First-principles data

When NaBaTi2O6 in P4/mmm is calculated with DFT-HSE06, the calculated bandgap is 0.00 eV.
We ran M06-SX on Cs2SrMnI2Br4 in I4/mmm and found that its maximum spin magnetic moment on a single atom is 4.608 Bohr magnetons.
We ran DFT-r2SCAN on YZrPd2 in Amm2 and found that its average DOS within approximately ±0.2 eV of the Fermi level is 0.663 states/eV per atom, its ⟨vF⟩ is 3.714 10⁵ m/s, its direction-averaged Drude plasma frequency is 3.834 eV and its orientation-averaged ρλ product is 14.64 10⁻¹⁶ Ω m².
When SrLa2Zn3 in P4/mmm is calculated with PET-MAD-S 1.6 (machine-learned potential), the GH is 17.75 GPa, the Hill Young's modulus EH is 46.04 GPa, the C11 is 53.40 GPa, the C12 is 29.08 GPa, the C13 is 29.15 GPa and the C33 is 58.64 GPa.
We ran DFT-r2SCAN on CaYSn2 in Amm2 and found that its volume is 28.6 A^3/atom.
We ran DFT-r2SCAN on ordered Mg0.5Zn0.5O in P-4m2 (-1% uniaxial deformation along [001]) and found that its volume is 11.8 A^3/atom.
We ran DFT-PBEsol on RbAgTe in P-6m2 and found that its heat of formation is -0.60 eV/atom.
We ran r²SCAN0 on stannite Cu2HgSiTe4 and found that its calculated minimum vertical band gap is 1.585 eV.
When TiRuCuSn in I-4m2 is calculated with DFT (LDA), the volume is 14.6 A^3/atom.
We ran DFT-HSE06 on LaYRh2 in Pm and found that its calculated bandgap is 0.00 eV.
When Hf2V3Ni in R-3m is calculated with optB88-vdW, the volume is 15.6 A^3/atom.
When Ni2Cu2Al in I4/mmm is calculated with DFT-r2SCAN, the a is 2.795 Å, the c lattice constant is 14.47 Å, the theoretical density is 7.971 g/cc, the mean nearest-neighbour distance is 2.436 Å, the minimum first-shell coordination distance d_min of Al is 2.433 Å and the longest Al bond length in the first coordination shell is 2.433 Å.
We ran DFT-r2SCAN on YSc3In2N6 in P3m1 (under biaxial strain of +4.5% in the (10-10) plane) and found that its volume is 13.2 A^3/atom.
We ran rMGGAC on Ga4Al2As5Sb in P3m1 and found that its calculated bandgap is 0.97 eV.
We ran optB86b-vdW on Cd2HgZn2S5 in R3m and found that its calculated bandgap is 0.62 eV.
We ran WC on K2MoOF5 in I4mm and found that its maximum spin magnetic moment on a single atom is 0.831 Bohr magnetons.
We ran vdW-DF-C09 on Ba2LaVO6 in Fm-3m (remark: doubtful: it includes the strain energy of another functional's geometry) and found that its heat of formation is -3.18 eV/atom.
We ran DFT-r2SCAN on ordered W0.375Mo0.625 in P4mm (using the Ta3Mo5 cell parameters) and found that its mean nearest-neighbour distance is 2.772 Å and its mean first-shell distance at the W site is 2.918 Å.
We ran DFT-PBEsol on Be2ZnCdS4 in Pm (using the Be2ZnCdSe4 cell parameters) and found that its total (electronic + ionic) dielectric constant is 10.9.
When W3Cr5 in P4/mmm is calculated with PBEsol+DMFT, the maximum long-time d-shell magnetic moment in the paramagnetic phase is 0.164 Bohr magnetons, the largest instantaneous d-electron local moment is 1.902 Bohr magnetons and the quasiparticle mass renormalisation is 1.177.
When Pd3PtS4 in Fmmm is calculated with TM, the energy relative to the composition-weighted average of PtS and PdS in their P42/mmc forms is -0.921 meV atom⁻¹.
We ran DFT-HSE06 on RuSi in F-43m and found that its calculated minimum vertical band gap is 0.580 eV. Experimentally, RuSi (P213) has a band gap of 0.26 eV (electrical transport).
When η-Mn3N2 (-0.8% uniaxial deformation along [001]) is calculated with DFT-r2SCAN, the average DOS within approximately ±0.4 eV of the Fermi level is 0.307 states/eV per atom, the ω_max(Γ) of the simulation cell is 656.9 1/cm and the maximum spin magnetic moment on a single atom is 3.525 Bohr magnetons. When unstrained Mn3N2 (I4/mmm) is measured, the ordered moment is 3.4 μB (for Mn, 11 K, neutron powder diffraction).
We ran DFT-HSE06 on ZrTa3Nb4 in P4/mmm and found that its heat of formation is 0.06 eV/atom.